Computed values

Compound	Space group	System	experimental value	Theory	Density of states within about 0.2 eV of the Fermi energy [states/eV per atom]	⟨vF⟩ [10⁵ m/s]	Spin polarization ratio near the Fermi energy [%]	max. atomic spin moment ms [Bohr magnetons]
AlCo2Ta	Fm-3m, no. 225	ε_biax = -2.25% in the (001) plane	unstrained AlCo2Ta (Fm-3m): ordered moment 0.75 μB (for Co)	TASK	0.191	4.969	99.82	1.228